Calculated properties

crystal & symmetry & method & average volume per atom [A^3/atom] & measured \\
\hline
scheelite-type LiBiF₄ & - & DFT-r2SCAN & 13.0 & volume = 13.25 Å³/atom (diffraction) \\
orthorhombic AgCO₃ & Ama2, no. 40 & rev-vdW-DF2 & 14.9 & - \\